CoNi₂Ag₃Pt₆ [Pm, no. 6] was studied in GGA-PBEsol, where its volume equals 14 Å³ per atom.

Within r²SCAN, Zr₃Ru₂Pt [P4/mmm, no. 123] (+3% (001) biaxial strain) is found to have a volume of 18 Å³ per atom.

Ag₅SbS₄ [C2/m, no. 12] (ε_[100] = -1%, uniaxial) was studied in MACE-MPA-0 (machine-learned potential), where its volume equals 21 Å³ per atom. In experiments on unstrained Ag5SbS4 (Cmc21), the volume is 20.80 Å³/atom (diffraction).

Ni3Ag5 [Cmmm] (no spin) was studied in GGA-PBEsol, where its volume equals 14 Å³ per atom.

Within GGA-PBEsol, MnPd₇ [R3̄m, no. 166] is found to have a volume of 14 Å³ per atom.

YFeIn₅ [P4/mmm, no. 123] was studied in GGA-PBEsol, where its volume equals 22 Å³ per atom.

Within r2SCAN+D3(BJ), C₆H₃F₃ [C2/c, no. 15] (P = 3 GPa) is found to have a volume of 9 Å³ per atom. As measured, C6H3F3 (C2/c) at ambient pressure has a volume of 11.65 Å³/atom (233 K, diffraction).

Within r²SCAN, MgZnHg₄S₆ [Cm, no. 8] is found to have a volume of 24 Å³ per atom.